When Sc₂ZrCoCu₂Al₃ [Amm2] is calculated with LDA (remark: doubtful: it includes the strain energy of another functional's geometry), the formation energy is -0.49 eV per atom. When Pt2Ni3Al5 [P4/mmm] is calculated with HSE06 (remark: doubtful: it includes the strain energy of another functional's geometry), the formation energy is -0.87 eV per atom. We ran r2SCAN on Nb₂CoAl₃ [P6₃/mmc] and found that its formation energy is -0.48 eV per atom. When Li₄Mg₄Bi₃As [P4̄3m] is calculated with PBEsol+D3, the formation energy is -0.54 eV per atom. We ran r²SCAN+D3(BJ) on ThOI₂ [R3m] and found that its formation energy is -2.69 eV per atom. Experiment gives ThOI2 (phase not stated) a formation enthalpy of -996.6 kJ/mol (298 K). When Cr₃Al₄ [I4/mmm] is calculated with r2SCAN (remark: doubtful: it includes the strain energy of another functional's geometry), the formation energy is -0.07 eV per atom. We ran PET-OMAD-S+D3(BJ) (machine-learned potential) on fischesserite (Ag₃AuSe₂) and found that its formation energy is -0.01 eV per atom. Experiment gives it a formation enthalpy of -77.17 kJ/mol (powder, 298.15 K, EMF of solid-state galvanic cells). We ran MACE-MPA-0 (machine-learned potential) on MnFe₆Ge₆ [P6/mmm] and found that its formation energy is -0.09 eV per atom. When ordered Sc₃Al₀.₅Ga₀.₅O [Fmmm] is calculated with WC (remark: doubtful: it includes the strain energy of another functional's geometry), the formation energy is -1.48 eV per atom. When Ti3Zn2Ga [Cmmm] is calculated with r2SCAN, the formation energy is -0.35 eV per atom. We ran r²SCAN+SOC on Pt₈Sb [I4/mmm] (remark: doubtful: it includes the strain energy of another functional's geometry) and found that its formation energy is -0.06 eV per atom. We ran PBEsol on Ti₂Pt₂In [P4/mbm] and found that its formation energy is -0.78 eV per atom. We ran HSE06 on ZrTaNi₄Si₄ [Cmmm] and found that its formation energy is -0.72 eV per atom. We ran r²SCAN+D3(BJ)-ATM on Rb2AuBi [Cmcm] and found that its formation energy is -0.51 eV per atom. When Ir₄Co₆AgRh [Fmm2] is calculated with PBEsol, the formation energy is 0.15 eV per atom. We ran PBEsol on Sr₂AgGe₂ [C2/m] and found that its formation energy is -0.55 eV per atom. We ran HSE06 on Hg₃Zn₃S₄Te₂ [Cm] and found that its formation energy is -0.46 eV per atom. We ran BLYP on ZrVS₄ [Pc] (remark: doubtful: it includes the strain energy of another functional's geometry) and found that its formation energy is -1.10 eV per atom. When ordered Ta₀.₂₅Nb₀.₇₅As₀.₅P₀.₅ [Cm] is calculated with BLYP (remark: doubtful: it includes the strain energy of another functional's geometry), the formation energy is -0.63 eV per atom. We ran vdW-DF3-opt2 on Ca₄PtAu [C2/c] (remark: doubtful: it includes the strain energy of another functional's geometry) and found that its formation energy is -0.70 eV per atom. We ran r²SCAN+SOC on BaRh2B2 [I4/mmm] (remark: doubtful: it includes the strain energy of another functional's geometry) and found that its formation energy is -0.58 eV per atom. When RuRh2NiAl4 [P4mm] is calculated with r²SCAN+rVV10, the formation energy is -0.95 eV per atom. We ran r2SCAN on a 2D slab of BiScTe₃ [R3m] (thickness 1 layer) (remark: doubtful: it includes the strain energy of another functional's geometry) and found that its formation energy is -0.38 eV per atom. We ran LDA on YPt₃As [I4mm] (remark: doubtful: it includes the strain energy of another functional's geometry) and found that its formation energy is -0.84 eV per atom.